When rutile (TiO2) (+0.5% biaxial strain in the (001) plane) is calculated with PET-MAD-S 1.6 (machine-learned potential), the strain energy is 0.572 meV per atom and the average in-plane stress (tensile positive) is 1.744 GPa. When ordered In0.5Ga0.5As [R-3m] (+1.6% biaxial strain in the (0001) plane) is calculated with TPSS, the D(E) averaged from about 0.2 eV below to about 0.2 eV above EF is 0.551 states/eV per atom and the average vF is 7.617 10⁵ m/s. When scheelite-type RbTcO4 [I4_1/a] is calculated with B3LYP, the calculated direct band gap is 5.248 eV. We ran r²SCAN on Ti2Pt2GeSi [P-4m2] and found that its hole conductivity effective mass (directional harmonic mean) is 0.655 m0, its GH is 72.37 GPa, its aggregate Young's modulus Y (VRH) is 190.6 GPa, its second-order elastic constant C11 is 284.0 GPa and its second-order elastic constant C12 is 95.27 GPa. When GaN (+1% biaxial strain in the (0001) plane) is calculated with PET-MAD-S 1.6 (machine-learned potential), the strain energy is 2.892 meV per atom and the average in-plane stress (tensile positive) is 4.074 GPa. When AlBN2 [C2/m] is calculated with rVV10, the cell volume per atom is 11.5 A^3/atom. When ZnAl2O4 spinel [Fd-3m] is calculated with GGA-PBE, the Hill-averaged Poisson ratio is 0.276, the longitudinal wave speed cL in a polycrystal is 8.492 km/s, the vt (polycrystal) is 4.725 km/s and the Debye temperature from elastic constants is 732.9 K. When PtSi (Pnma) is measured, the volume is 14.79 Å³/atom (diffraction). When PtSi [P2_13] is calculated with GGA-PBE, the cell volume per atom is 15.2 A^3/atom. We ran GGA-PBE on Li2NiW2O8 [P-1] (-1% biaxial strain in the (010) plane) and found that its magnetic moment per atom is 0.15 Bohr magnetons per atom. We ran WC on RuSbS [P2_1/c] and found that its calculated direct band gap is 1.088 eV. When Zr2NbCN2 [Cm] (Cm order with 67% unlike pairs) is calculated with GGA-PBE (remark: doubtful: the average over energy may be far from the value at the Fermi level itself, and can even change the other way), the D(E) averaged from about 0.4 eV below to about 0.4 eV above EF is 0.474 states/eV per atom. We ran r²SCAN on CoMoSi2 [P4/mmm] and found that its D(E) averaged from about 0.2 eV below to about 0.2 eV above EF is 0.647 states/eV per atom and its average vF is 4.088 10⁵ m/s. When GeSiN2O [Cm] (+2% uniaxial strain along [010]) is calculated with MACE-MPA-0 (machine-learned potential), the strain energy is 3.565 meV per atom and the σ (uniaxial, tension positive) is 4.428 GPa. When CdCl2-type NiCl2 is calculated with mBJ, the magnetic moment per atom is 0.67 Bohr magnetons per atom. When Sc6In2CN [Fm-3m] is calculated with GGA-PBE, the cell volume per atom is 18.4 A^3/atom. When HfZr2Nb2N5 [R3m] (+1.6% biaxial strain in the (0001) plane) is calculated with GGA-PBE, the D(E) averaged from about 0.2 eV below to about 0.2 eV above EF is 0.368 states/eV per atom and the average in-plane stress (tensile positive) is 6.072 GPa. We ran GGA-PBE on Ta2O5 [Cmmm] (-1.5% uniaxial strain along [100]) and found that its hole conductivity effective mass (directional harmonic mean) is 2.257 m0, its strain energy is 2.596 meV per atom and its σ (uniaxial, tension positive) is -3.733 GPa. We ran GGA-PBE on Sc6CoTe2 [P-62m] (-1% uniaxial strain along [0001]) and found that its D(E) averaged from about 0.2 eV below to about 0.2 eV above EF is 1.232 states/eV per atom. When ordered Sn0.25Ge0.75O2 [C2/m] is calculated with MACE-MPA-0 (machine-learned potential), the cell volume per atom is 10.4 A^3/atom. When TiCrO3 [R32] (+3% biaxial strain in the (0001) plane, other dimensions held) is calculated with SevenNet-l3i5 (machine-learned potential), the strain energy is 23.04 meV per atom and the average in-plane stress (tensile positive) is 10.47 GPa. When As3Se2S [P-3m1] is calculated with r²SCAN, the calculated electronic band gap is 0.00 eV. We ran GGA-PBEsol on K2TaNbO6 [Pm] (remark: without LO-TO splitting) and found that its highest-frequency Γ mode without LO–TO splitting is 828 cm-1. In the lab, Al (Fm-3m) shows a plasma energy of 15.2 eV (from fit of measured dielectric function to free-electron model, optical) and a product of resistivity and mean free path of 7.6 10⁻¹⁶ Ω m² (single crystal, by Fuchs' model, residual resistivity against thickness). We ran AM05 on Al and found that its D(E) averaged from about 0.2 eV below to about 0.2 eV above EF is 0.389 states/eV per atom, its average vF is 14.81 10⁵ m/s, its Drude plasma energy ħω_p averaged over directions is 12.38 eV and its orientation-averaged ρλ product is 5.029 10⁻¹⁶ Ω m². When Sc4AlBN6 [P3m1] is calculated with MACE-MPA-0 (machine-learned potential), the formation energy from the elements is -1.30 eV per atom. We ran MACE-MPA-0+D3(BJ) (machine-learned potential) on Ba2SnTi3O9 [P4/mmm] and found that its cell volume per atom is 12.6 A^3/atom. We ran GGA-PBEsol on Ti2TaCo6Al3 [Pmm2] (+0.5% biaxial strain in the (001) plane) and found that its length of lattice vector a is 3.369 Å, its lattice parameter b is 3.920 Å, its c-axis length is 11.30 Å, its calculated density is 7.910 g/cc, its average nearest-neighbor distance is 2.469 Å and its shortest Ta–neighbor distance in the first coordination shell is 2.525 Å. We ran SCAN on MAX-phase Ti2CGe and found that its D(E) averaged from about 0.2 eV below to about 0.2 eV above EF is 0.391 states/eV per atom. As measured, CsMnBi (P4/nmm) has an ordered moment of 4.33 μB (powder, for Mn, 8.5 K, neutron diffraction). We ran r²SCAN on CsMnBi [P4/nmm] and found that its maximum atom-resolved spin moment is 4.308 Bohr magnetons. When NbZr2TiO8 [P-4m2] is calculated with MACE-MPA-0 (machine-learned potential), the lowest optical phonon frequency at Γ (imaginary shown as negative) is -136.4 cm-1. As measured, SnSb (B1, Fm-3m) has a density of 6.94 g/cm³. We ran r²SCAN on B2 SnSb and found that its calculated density is 7.410 g/cc, its average nearest-neighbor distance is 3.271 Å, its length of lattice vector a is 3.777 Å and its average of the 8 shortest interatomic distances from the Sn site is 3.271 Å. When SnSi2CO8 [P-4m2] is calculated with GGA-PBEsol, the electron effective mass is 0.76 m0. Measurements on HfO2 (monoclinic, P21/c) at ambient pressure find a smallest direct gap of 5.61 eV (powder, 300 K, diffuse reflectance). We ran r²SCAN on tetragonal HfO2 (at 8 GPa) and found that its calculated direct band gap is 5.275 eV.